Calculated properties

When rhombohedral ordered SnS0.25Se0.75 in No. 166 (-1.2% axial strain in the [1-100] direction) is calculated with PET-OMAD-S (machine-learned potential) (remark: without LO-TO splitting), the top optical phonon is 195 cm-1.
When rhombohedral CdAlAsSe in No. 160 is calculated with r2SCAN (remark: without LO-TO splitting), the top optical phonon is 345 cm-1.
Experimentally, As2O3 (P21/c) has a highest zone-centre phonon of 814 cm⁻¹ (Raman). When trigonal As2O3 in No. 159 is calculated with r2SCAN (remark: without LO-TO splitting), the top optical phonon is 778 cm-1.
We ran r2SCAN on CrIr5 in P-62m (remark: without LO-TO splitting) and found that its top optical phonon is 240 cm-1.
We ran PBEsol on tetragonal LiZn2AlO4 in No. 121 (remark: without LO-TO splitting) and found that its top optical phonon is 699 cm-1.
When tetragonal Y3Ru2In in No. 123 ((110) biaxial strain, ε = -1%) is calculated with PBEsol (remark: without LO-TO splitting), the top optical phonon is 221 cm-1.
When monoclinic In5PAs2Sb2 in No. 12 ([001], [010] shear strain component = +4.5%) is calculated with PBEsol (remark: without LO-TO splitting), the top optical phonon is 228 cm-1.
As measured, unstrained SiC (3C (zinc blende), F-43m) has a highest zone-centre phonon of 797.5 cm⁻¹ (292 K, FTIR reflectance). When 2H-SiC in P63mc (+1.6% biaxial strain in the (11-20) plane) is calculated with PBEsol (remark: without LO-TO splitting), the top optical phonon is 794 cm-1.
We ran PBEsol on hexagonal ZrNi2Ag3 in No. 191 (remark: without LO-TO splitting) and found that its top optical phonon is 336 cm-1.
When Sn3S2I2 in C2/m is calculated with r2SCAN+rVV10 (remark: without LO-TO splitting), the top optical phonon is 242 cm-1.
When trigonal CaAl2C2 in No. 164 is calculated with PBEsol (remark: without LO-TO splitting), the top optical phonon is 593 cm-1.
We ran PBEsol on trigonal ordered Sn0.125Si0.375Ge0.5 in No. 156 (at p = 0.5 GPa) (remark: without LO-TO splitting) and found that its top optical phonon is 451 cm-1.
When tetragonal RuCoNiAl3 in No. 99 is calculated with PET-OMat-S (machine-learned potential) (remark: without LO-TO splitting), the top optical phonon is 368 cm-1.
We ran PBEsol on tetragonal K2CaCdSb2 in No. 115 (+1.2% axial strain in the [100] direction) (remark: without LO-TO splitting) and found that its top optical phonon is 208 cm-1.
When tetragonal NbAu4 in No. 87 is calculated with HISS (remark: without LO-TO splitting), the top optical phonon is 169 cm-1.
We ran PBEsol on orthorhombic Ba2ZnO3 in No. 62 (with the lattice vectors of Sr2ZnO3) (remark: without LO-TO splitting) and found that its top optical phonon is 554 cm-1.